Crystal	Symmetry	Functional	Cell volume per atom [Å³ per atom]	experimental value
strontium iodide	Pnma	DFT-PBE	45	volume 42.38 Å³/atom (diffraction)
Pt2SSeTe2	P3m1	PBE+D3(BJ)	21	-
CsCl-type cobalt aluminide	-	DFT-PBE	12	-
matlockite (PbFCl)	-	DFT-PBEsol	20	volume 20.32 Å³/atom (diffraction)